MoNb3Ni3Ru3W2 [P-1, triclinic] / PBEsol / bulk modulus K: 264 GPa
CaLa2GeN [P4/mmm] / r2SCAN / enthalpy of formation: -1.05 eV atom⁻¹
LuH2S2Cl [P21/m] / BEEF-vdW / theoretical electronic band gap: 2.62 eV
SSc2Se3Y2 [Pm, monoclinic], -1% isotropic strain within the (001) plane / HISS / density of electronic states g(E) within roughly 0.2 eV on either side of the Fermi level: 0.117 states/eV per atom / energy difference ΔE with respect to the unstrained lattice: 2.113 meV atom⁻¹ / average in-plane stress (tensile positive): -1.572 GPa
BaBrF [P-6m2, hexagonal] / HSE06 / theoretical E_g (direct): 5.582 eV [experimental value: BaBrF (P4/nmm): band gap 8.3 eV (excitation spectrum threshold)]
AuPd2V [P4/mmm, tetragonal], ε = +1.5% along [100], all other strain components zero / HSE06 (remark: without LO-TO splitting) / maximum zone-center phonon frequency (no LO-TO splitting): 257 cm^-1
CuAsS [P-3m1] / r2SCAN / lattice parameter along the a axis: 3.758 angstrom / cell length c: 9.428 angstrom / mass density: 4.911 g/cm³ / mean nearest-neighbour (NN) spacing: 2.263 angstrom / minimum first-shell coordination distance d_min of S: 2.165 angstrom / maximum distance from S to its first-shell neighbors: 2.260 angstrom [experimental value: CuAsS (lautite, Pna21): density 4.9 g/cm³]
BaCa4O5 [C2/m, monoclinic] / r2SCAN / volume per atom: 15.3 A^3/atom
Cu2Pt3Sr [P6/mmm, hexagonal] / PBEsol / volume per atom: 17.1 A^3/atom
AsBi3Se4Zr4 [Cm, monoclinic] / PBEsol / speed of sound (shear waves, polycrystal): 2.330 km/s / Debye temperature from elastic wave velocities: 271.6 K
Nb4ZnSiC2 [P-6m2], on the lattice of Nb4ZnAlC2 / HSE06 / density of electronic states g(E) within roughly 0.2 eV on either side of the Fermi level: 0.430 states/eV per atom
Fe3Ge [Pm-3m], +1.6% biaxial strain in the (001) plane / PBEsol (remark: without LO-TO splitting) / maximum zone-center phonon frequency (no LO-TO splitting): 284 cm^-1